DFT results

Calculations on rhombohedral SiGe (space group R3m, rhombohedral) (ε<sub>biax</sub> = -0.5% in the (0001) plane) with PBE0 yield a calculated E<sub>g</sub> of 1.6 eV. Experimentally, Si0.5Ge0.5 (alloy, amorphous) has an optical gap of 1.45 eV (film, hydrogenated a-Si,Ge:H, about 50 at.% Ge, glow discharge, Tauc plot).
Calculations on orthorhombic In<sub>2</sub>B<sub>3</sub>N<sub>5</sub> (space group Fmm2, orthorhombic) with rev-vdW-DF2 yield a calculated E<sub>g</sub> of 1.9 eV.
Calculations on NaZnSb (space group P4/nmm) with DFT (LDA) yield a calculated E<sub>g</sub> of 0.0 eV.
Calculations on rhombohedral Zn<sub>2</sub>SeTe (space group R3m, rhombohedral) ((0001) in-plane biaxial strain of -3%, no out-of-plane cell relaxation) with DFT (r2SCAN) yield a calculated E<sub>g</sub> of 1.0 eV. Measurements on unstrained ZnSe0.5Te0.5 (alloy, F-43m) find a band gap of 2.3 eV.
Calculations on tetragonal MgZn<sub>3</sub>O<sub>4</sub> (space group P-4m2, tetragonal) (uniaxial strain ∥ [110]: +4.5%, transverse dimensions constant) with PBE0+D3(BJ) yield a calculated E<sub>g</sub> of 3.5 eV. In the lab, Mg0.25Zn0.75O (alloy, wurtzite, P63mc) shows a band gap of 3.8 eV (film, 300 K, optical absorption).
Calculations on a sheet of HfZrSn2Se8 (-2.4% uniaxial strain in its plane, at right angles to a shortest lattice vector) with DFT-PBEsol yield a calculated E<sub>g</sub> of 0.0 eV.
Calculations on cubic In<sub>3</sub>AlP<sub>4</sub> (space group P-43m, cubic) (ε<sub>biax</sub> = +1.2% in the (001) plane) with GW (G0W0@PBEsol) yield a calculated E<sub>g</sub> of 1.6 eV. Experiment gives In3AlP4 (alloy, P63mc) a band gap of 2.05 eV (nanostructure, 300 K, cathodoluminescence).
Calculations on monoclinic GeSiO<sub>4</sub> (space group P2<sub>1</sub>, monoclinic) with B3LYP yield a calculated E<sub>g</sub> of 6.1 eV.